Calculated properties

| Compound | Symmetry | System | Method | Remark | Electron affinity [eV] | experiment |
|---|---|---|---|---|---|---|
| 3R-WS2 | - | two-dimensional structure, 1-layer-thick film | optB88-vdW | - | 4.21 | - |
| CsTlP2S6 | Imm2 | (100) surface, 7.1 Å film | PBEsol | - | 3.89 | - |
| SiSe2 | - | two-dimensional structure | PBE | - | 3.27 | - |
| (100) In2AlP2As surface | Imm2 | thickness t = 6.2 Å | PBE | - | 4.63 | - |
| (11-20) CsCd4P3 surface | R-3m | thickness t = 8.7 Å | r²SCAN | - | 3.28 | - |
| PbFCl-type CaHBr | - | two-dimensional structure, 2-layer | LDA | - | 3.02 | - |
| (100) Ga3AsSb2 surface | I-4m2 | thickness t = 8.4 Å | PBE+D4 | - | 4.08 | - |
| (11-20) CuPt-ordered InGaSb2 surface | - | thickness t = 6.7 Å | r2SCAN+D4 | - | 4.55 | - |
| Sn5ZnO6 | Pm | two-dimensional structure, 1-layer-thick film | r²SCAN | doubtful | 2.43 | - |
| B3AlN4 | P3m1 | (11-20) surface, 5.4 Å film | LDA | - | 3.41 | - |
| (0001) ilmenite-type MgSiO3 surface | - | thickness t = 4.6 Å | revTPSS | - | 0.97 | - |
| rock-salt NaBr | Fm-3m | (110) surface, 8.4 Å film | PBE | - | 2.31 | NaBr (Fm-3m): electron affinity 0.4 eV (experimental parameter quoted from the review by Poole et al.) |